Calculated properties

When Ga2In2S3Te3 [#8] is calculated with LDA, the cell volume per atom is 25.5 Å3/atom. When AgCl6Cs2Cu [#139] is calculated with PBEsol, the cell volume per atom is 26.0 Å3/atom. When S3Sb2 [#11] is calculated with r2SCAN+rVV10, the cell volume per atom is 25.2 Å3/atom. In the lab, S3Sb2 (Pnma) shows a volume of 24.37 Å³/atom (diffraction). We ran r2SCAN on Cu6Zn5Al [Cmmm] and found that its cell volume per atom is 12.5 Å3/atom.